Computed values

formula  symmetry  case  experiment  theory  remark  result
alpha-dicobalt silicide  -  -  -  PBE0  -  spin moment of Co 1.63 μB
rock-salt silver(I) bromide  Fm-3m  -  highest zone-centre phonon 79 cm⁻¹ (290 K, far-infrared reflection)  rVV10  without LO-TO splitting  top optical phonon 84 cm⁻¹
BN  F-43m  -  static permittivity 6.8 (zincblende, 300 K)  BLYP  -  static permittivity 7
AlB2-type scandium diboride  -  -  Young's modulus 480 GPa (experiment quoted from Levchenko et al.)  optB86b-vdW  -  isotropic shear modulus 198 GPa; isotropic Young's modulus 443 GPa; isotropic Poisson's ratio 0.121; elastic constant C11 500 GPa; elastic constant C12 49.7 GPa; elastic constant C13 71.1 GPa
cubic scandia  Ia-3  at the r²SCAN equilibrium geometry  band gap 6.0 eV (cubic)  an optimally tuned hybrid  -  theoretical least direct gap 6.45 eV
mercury(I) sulfate  P2/c  -  volume 16.59 Å³/atom (295 K, diffraction)  r²SCAN0  -  volume 17 Å³ per atom
iron oxide (Fe₄O₅)  Cmcm  -  -  r²SCAN0  -  theoretical band gap 0.0 eV
perovskite europium manganite  -  -  -  r2SCAN meta-GGA  -  spin moment of Eu 6.27 μB; spin moment of Mn 3.04 μB